Calculated properties

In the lab, unstrained Ag3In (Pm-3m) shows a volume of 17.79 Å³/atom (diffraction).
Task: estimate the PBEsol+D3(BJ) result for α′-Ag3In (space group Pm-3m) (-1% biaxial strain in the (001) plane) (remark: doubtful: the k-mesh, or the interpolation on it, may be too coarse).
Answer: volume 16.9 Å³/atom

Q: What does rSCAN give for ZnGeN2 (space group R-3m)?
A: The electron effective mass is 0.35 m_e.

In experiments on BeSe (zincblende, F-43m) at ambient pressure, the smallest direct gap is 5.5 eV (direct gap at zone centre).
Q: What does PW91 give for zinc-blende BeSe (space group F-43m) (at 12 GPa)?
A: The calculated smallest direct gap is 4.989 eV.

As measured, LiAl (δ, cubic, Fd-3m) at ambient pressure has a density of 1.725 g/cm³. As measured, LiAl (Fd-3m) at ambient pressure has a = 6.36 Å.
Q: What does GGA-PBEsol give for beta-LiAl (space group Fd-3m, No. 227) (pressure: 5 GPa)?
A: The lattice constant a is 6.143 Å, the density is 1.944 g/cm³, the mean distance to the nearest neighbour is 2.660 Å, the shortest distance from Al to its first shell of neighbours is 2.660 Å, the longest distance from Al to its first shell of neighbours is 2.660 Å and the change in volume is -8.165 %.

In experiments on AgIn2 (I4/mcm) at ambient pressure, the volume is 22.17 Å³/atom (diffraction).
Q: What does GGA-PBEsol give for φ-AgIn2 (space group I4/mcm, No. 140) (pressure: 4 GPa)?
A: The volume is 20.7 Å³/atom.

Q: What does GGA-PBEsol give for Al1 B1 P2 (space group P3m1, No. 156) (uniaxially strained by +3% along [1-100])?
A: The volume is 16.1 Å³/atom.

Task: estimate the GGA-PBE result for B2 IrAl (-0.5% isotropic strain within the (001) plane).
Answer: Drude plasma energy (mean over directions) 4.340 eV, Drude plasma energy (in the basal plane) 4.269 eV, Drude plasma energy (along c) 4.479 eV, resistivity times mean free path, ρλ (mean over directions) 23.59 10⁻¹⁶ Ω m², resistivity times mean free path, ρλ (in the basal plane) 25.43 10⁻¹⁶ Ω m² and resistivity times mean free path, ρλ (along c) 20.62 10⁻¹⁶ Ω m²

Measurements on Pt1 S1 (P42/mmc) at ambient pressure find an optical gap of 0.8 eV (300 K, direct).
Task: estimate the GW (G0W0 from PBE) result for Pt1 S1 (space group P4_2/mmc, No. 131) (pressure: 16 GPa).
Answer: calculated smallest direct gap 0.614 eV

In the lab, AgInO2 (delafossite, R-3m) shows an electron mobility of 1.4 cm²/(V s) (film, 3.3e+20 carriers per cm³, 298 K, Hall mobility, n-type, Sn doped).
Q: What does PBEsol on HSE06 bands + SOC give for delafossite AgInO2 (+3% isotropic strain within the (0001) plane)?
A: The electron mobility at 300 K (mean over directions) is 285.6 cm²/(V s), the electron mobility at 300 K (in the strained plane, on average) is 267.5 cm²/(V s), the electron mobility at 300 K (normal to the strained plane) is 321.7 cm²/(V s), the hole mobility at 300 K (mean over directions) is 10.20 cm²/(V s), the hole mobility at 300 K (in the strained plane, on average) is 11.97 cm²/(V s) and the hole mobility at 300 K (normal to the strained plane) is 6.651 cm²/(V s).

Task: estimate the AM05 result for ordered Mg0.5Zn0.5O (space group P4/mmm, No. 123) (-1.2% isotropic strain within the (001) plane).
Answer: energy relative to the unstrained cell 2.848 meV/atom and mean in-plane stress, positive in tension -4.257 GPa

Task: estimate the rSCAN result for ordered Sc0.5In0.5N (space group P-4m2, No. 115).
Answer: volume 15.0 Å³/atom

Q: What does LAK give for Be2 Mg1 P2 (space group P-3m1, No. 164)?
A: The volume is 14.2 Å³/atom.